Calculated properties

Task: estimate the isotropic Eliashberg theory in r2SCAN result for YTcRu (Cmcm).
Answer: isotropic Migdal–Eliashberg critical temperature 2.2 K

Task: estimate the r2SCAN result for Cu2Ta4O11 (C2/c).
Answer: density 8.16 g/cc, decomposition energy (negative if stable) 33 meV/atom and cohesive energy 6.77 eV atom⁻¹

Task: estimate the HSE06 result for Be2Mn2Al3Rh5Se16 (P2/m).
Answer: calculated minimum direct band gap 1.44 eV

Q: What does r2SCAN+U give for monoclinic N$_{2}$NiO$_{6}$ (P2$_{1}$/c, monoclinic)?
A: The volume per atom is 10.6 Å³ per atom.
Experiment gives N2NiO6 (Pa-3) a volume of 10.85 Å³/atom (diffraction).